DFT results

According to DFT-PBE, a neutral oxygen interstitial in W₂B [I4/mcm, no. 140] ((001) biaxial strain ε = -2%, 24-atom cell, W-rich limit) has a formation energy E_f of 1.66 eV.
According to DFT-PBEsol, cadmium replacing indium (4-fold site) in Pt₃In₇ [Im3̄m, no. 229] (1 out of 28) has a cell length a of 9.444 Å, a ⟨d⟩ from the doped site to its 4 NNs of 2.809 Å and a volume change per atom of -0.139 %.
At the DFT-PBE level, the (112̄0) surface plane of Ca₂NI [R3̄m, no. 166] (3.8 Å thick) shows a valence band maximum below the vacuum level of 3.33 eV.
According to DFT-PBEsol, the (112̄0) surface plane of ZnSnAsSb [R3m, no. 160] (8.5 Å thick) has a valence band maximum below the vacuum level of 4.67 eV.
At the DFT-r2SCAN level, Pd [Fm-3m] shows a DOS near E_F (about ±0.2 eV) of 2.058 states/eV per atom and a mean Fermi velocity ⟨v_F⟩ of 2.904 10⁵ m/s.
At the DFT-PBEsol level, the (100) surface of Zr2N [P42/mnm] (5.4 Å film) shows a work function of 3.46 eV.
According to DFT-PBEsol, the (110) surface plane of ordered Ga₀.₅Al₀.₅N [P4/mmm, no. 123] (6.2 Å thick) has a surface energy of 1.24 J/m^2.
According to DFT-PBEsol, a neutral vacancy on the chlorine sublattice in LaTeCl [Pnma, no. 62] (24-atom simulation cell) (remark: doubtful) has a net spin magnetic moment per cell of 0.135 Bohr magnetons and a maximum site-projected spin moment of 0.010 Bohr magnetons.
At the RPBE level, the (101̄0) surface plane of MoNbAs₂ [P3̄m1, no. 164] (5.8 Å thick) shows a DOS near E_F (about ±0.2 eV) of 0.921 states/eV per atom.
According to DFT-PBEsol, N substituting for Ga (next to 2 Ge) in Ga13Ge2 [R-3m] (1 in 26) has a DOS near E_F (about ±0.4 eV) of 0.341 states/eV per atom.
According to revPBE, the (100) surface of AgCuIn4 [I422] (10.1 Å film) has a work function of 3.65 eV.
At the DFT-PBE level, a neutral vacancy on the silicon sublattice (site 3 of 3) in ZrSi₅C₆ [R3, no. 146] (24-atom simulation cell) shows an average outward displacement of the defect's nearest neighbors of 0.112 Å and a largest host-atom relaxation distance of 0.154 Å.
At the DFT-PBE level, ordered SnS₁.₂₅Te₀.₅Se₀.₂₅ [Cm, no. 8] shows a mean bond length at the Se site for 3-fold coordination of 2.765 Å and a mean bond length at the Te site for 3-fold coordination of 3.007 Å.
According to DFT-PBE, neutral boron on the arsenic site in boron subarsenide (B₆As) (28-atom simulation cell) has an average outward displacement of the defect's nearest neighbors of -0.125 Å and a largest host-atom relaxation distance of 0.239 Å.
At the DFT-PBEsol level, a two-dimensional crystal of ordered GaSe₀.₅S₀.₅ (remark: doubtful) shows a valence band maximum below the vacuum level of 6.00 eV.
According to HSE06@PBE, nitrogen replacing oxygen (site 2 of 4) in ordered K₂.₅Na₀.₅SbO₄ [P2, no. 3] (N doping level: 6.25%) (remark: doubtful) has a computed widest DOS gap near the Fermi level E_F of 2.716 eV.
At the DFT (LDA) level, cubic spinel SiGe₂N₄ (remark: doubtful: it includes the strain energy of another functional's geometry) shows a mixing enthalpy with respect to Fd3̄m Ge₃N₄ and Fd3̄m Si₃N₄ of 81.37 meV per atom.
At the DFT-PBE level, ordered Sn₀.₂Ge₀.₈ [C2/m, no. 12] (remark: doubtful: it includes the strain energy of another functional's geometry) shows an E_f of 0.04 eV/atom.
At the Stillinger-Weber (force field) level, CdHgZnS3 [P3m1] shows a bulk modulus of 78 GPa.
According to DFT-PBEsol, the (11-20) surface of EuZn2PAs [P3m1] (4.1 Å film) has a magnetization M of 1.40 μ_B/atom.
At the PET-MAD-S 1.6 (machine-learned potential) level, Ga5P2As2Sb [Cm] shows a Hill shear modulus of 41.71 GPa and an E_Hill of 103.0 GPa.
According to HSE06@PBE, As substituting for Se (site 2 of 2) in Se2S7 [P1] (12.5% As) (remark: doubtful) has a computed widest DOS gap near the Fermi level E_F of 1.159 eV.
According to DFT-HSE06, the (11-20) surface of Li5Cl3Br2 [R-3m] (5.4 Å film) has a computed lowest direct bandgap of 5.390 eV.
At the DFT-r2SCAN level, Janus PtSSe (remark: doubtful: it includes the strain energy of another functional's geometry) shows an E_f of -0.41 eV/atom.
At the DFT-PBE level, LiYS₂ [R3̄m, no. 166] shows a cell length a of 3.908 Å and a lattice parameter c of 18.52 Å. As measured, it has a = 3.898, c = 18.56 Å.
At the RPBE level, In2AlGaO6 [R3] (remark: doubtful: it includes the strain energy of another functional's geometry) shows a mixing enthalpy with respect to R3c InGaO₃ and R3c InAlO₃ of 3.833 meV per atom.
According to AM05, phosphorus replacing sulfur (site 1 of 4) in Pb₆SnS₇ [R3̄m, no. 166] (P doping level: 14.3%) has a computed gap between the highest occupied and lowest unoccupied levels of 0.000 eV.
According to DFT-PBE, the (112̄0) surface plane of WTiC₂ [P6̄m2, no. 187] (3.6 Å thick) has a work function of 4.21 eV.
According to DFT-PBE, the (001) surface plane of rocksalt PbTe [Fm3̄m, no. 225] (19.7 Å thick) has a mean nearest-neighbour distance of 3.120 Å, a z_max − z_min of the slab's atomic positions of 16.49 Å and a minimum interatomic distance of 3.070 Å.
At the DFT-PBE level, the (100) surface plane of B31 MnP (7.8 Å thick) shows a magnetization M of 1.00 μ_B/atom.
At the DFT-PBE level, the (112̄0) surface plane of wurtzite HgSe [P6₃mc, no. 186] (6.5 Å thick) shows a valence band maximum below the vacuum level of 5.49 eV. In experiments on HgSe (F-43m), the ionisation energy is 5.8 eV (photoelectric threshold).
At the revTPSS level, the (101̄0) surface plane of w-BN [P6₃mc, no. 186] (6.6 Å thick) (remark: doubtful: it includes the strain energy of another functional's geometry) shows a surface energy of -0.10 J/m^2.